Calculated properties

PBEsol gives Cu2ZnGeTe4 (space group I-4) a volume of 26.6 Å³ per atom. revPBE gives GaAlP2 (space group P-4m2) (+2% biaxial strain in the (001) plane) a volume of 21.9 Å³ per atom. SevenNet-0 (machine-learned potential) gives wurtzite mercury(II) selenide a volume of 30.9 Å³ per atom. Experimentally, HgSe (F-43m) has a volume of 28.07 Å³/atom (diffraction). PBEsol gives InBAsSb (space group Pmm2) a volume of 22.3 Å³ per atom.